Crystal	Space group	System	Method	Remark	Result	experimental value
V₅Al₂C₃	R3̄m, No. 166	-	PBEsol	-	enthalpy of formation -0.59 eV per atom	-
Pt₄Zr₄CN	C2/m, No. 12	-	PBEsol	without LO-TO splitting	maximum zone-center phonon frequency (no LO-TO splitting) 635 cm⁻¹	-
SrHOI	C2/m	-	PBEsol	-	Debye temperature from elastic constants 166.1 K	-
Cs₂Rb₂HgSb₂	R3̄m, No. 166	cell parameters taken from Cs₂K₂HgSb₂	DD-RSH-CAM	-	calculated minimum direct band gap 1.965 eV	-
Ag₂CuInS₄	Aem2, No. 39	-	PET-OMat-S (machine-learned potential)	-	isotropic shear modulus μ (Hill approximation) 10.28 GPa; polycrystalline Young's modulus (Hill) 29.20 GPa; Γ-point frequency of the computational cell's topmost phonon branch 291.6 cm⁻¹; E − E(I4̄ ordering) 6.056 meV per atom; ν (Hill average) 0.420; longitudinal wave speed c_L in a polycrystal 3.936 km s⁻¹	-
KCaSbBr₂Cl₄	C2, No. 5	-	PBEsol	-	isotropic shear modulus μ (Hill approximation) 4.90 GPa; polycrystalline Young's modulus (Hill) 13.06 GPa; ν (Hill average) 0.334; longitudinal wave speed c_L in a polycrystal 2.638 km s⁻¹; polycrystalline shear wave velocity 1.318 km s⁻¹	-
uranium antimonide (USb)	P6₃/mmc, No. 194	initialized in the wurtzite phase	PET-OMat-S (machine-learned potential)	without LO-TO splitting	maximum zone-center phonon frequency (no LO-TO splitting) 141 cm⁻¹	-
Sc2CrAg	P4/mmm	-	SevenNet-0 (machine-learned potential)	-	elastic stiffness c44 6.91 GPa; ν (Hill average) 0.413; longitudinal wave speed c_L in a polycrystal 4.218 km s⁻¹; polycrystalline shear wave velocity 1.620 km s⁻¹; Debye temperature from elastic constants 205.6 K	-
MgMoN2	P63/mmc	+4.5% shear strain between [11-20] and [0001]	DD-RSH-CAM	-	photon energy at which the absorption coefficient reaches 10 μm⁻¹ 2.893 eV; reflectance R at λ = 589 nm 31.25 %; 589 nm refractive index 3.535; k at 589 nm 0.000; 193 nm refractive index 3.115; k at 193 nm 1.895	-
IrNi	Pm3̄m, No. 221	-	r²SCAN	-	enthalpy of formation 0.15 eV per atom	-
indium phosphide (InP)	P6₃/mmc, No. 194	-	r²SCAN	-	atomic volume 21.1 Å3/atom	InP (F-43m): volume 25.27 Å³/atom (diffraction)
3R-tungsten disulfide	-	+3% shear deformation between [11̄00] and [112̄0]	r²SCAN	-	calculated bandgap 1.27 eV	unstrained WS2 (3R, R3m): optical gap 2.07 eV
Pd₇Al₃	C2/m, No. 12	(010)-plane biaxial strain: -2.4%	MEAM (force field)	-	atomic volume 13.5 Å3/atom	-
CaTiGe₂O₇	C2, No. 5	(001)-plane biaxial strain: -0.5%	PBEsol	-	atomic volume 12.3 Å3/atom	-
FeRuIr₄	P2/m, No. 10	-	rev-vdW-DF2	-	magnetization M 0.28 μB per atom	-
Rb₄IrS₄	C2/m, No. 12	-	r²SCAN	not the ground state	B_0 20 GPa	-